Computed values

1. La3ScTi5Ga6 in No. 22: MACE-MPA-0 (machine-learned potential) (remark: without LO-TO splitting) highest zone-center phonon 190 cm⁻¹
2. C6H9FO4 in No. 19, external pressure of 6 GPa: PET-MAD-S 1.6+D3(BJ) (machine-learned potential) (remark: without LO-TO splitting) highest zone-center phonon 3316 cm⁻¹
3. EuLiTeF in No. 129: PBEsol (remark: without LO-TO splitting) highest zone-center phonon 376 cm⁻¹
4. Ba2UCoS6 in No. 225: SevenNet-l3i5 (machine-learned potential) (remark: without LO-TO splitting) highest zone-center phonon 342 cm⁻¹
5. Sn3PtS2Se6 in No. 10: MACE-MPA-0+D3(BJ) (machine-learned potential) (remark: without LO-TO splitting) highest zone-center phonon 308 cm⁻¹
6. CdHgSSe in No. 156, ε_biax = -2.4% in the (0001) plane, all other strains zero: PBEsol (remark: without LO-TO splitting) highest zone-center phonon 272 cm⁻¹
7. TiPt2Al in No. 123, -1% equibiaxial strain in (001): HSE06 (remark: without LO-TO splitting) highest zone-center phonon 372 cm⁻¹
8. Cu3Cd2AsO6 in No. 12: MACE-MPA-0 (machine-learned potential) (remark: without LO-TO splitting) highest zone-center phonon 617 cm⁻¹
9. Cd2Zr3O8 in No. 12: SevenNet-l3i5 (machine-learned potential) (remark: without LO-TO splitting) highest zone-center phonon 623 cm⁻¹
10. Co4Ga3Ge in R-3m: PBEsol (remark: without LO-TO splitting) highest zone-center phonon 242 cm⁻¹
11. borazine (BNH2), external pressure of 0.5 GPa: PET-MAD-S 1.6+D3(BJ) (machine-learned potential) (remark: without LO-TO splitting) highest zone-center phonon 3564 cm⁻¹; vs measured: BNH2 (P43212) at ambient pressure: highest zone-centre phonon = 3442 cm⁻¹ (105 K, ATR infrared spectroscopy)
12. anatase TiO2 in No. 141: PBEsol (remark: without LO-TO splitting) highest zone-center phonon 621 cm⁻¹; vs measured: highest zone-centre phonon = 639 cm⁻¹ (anatase, powder, Raman)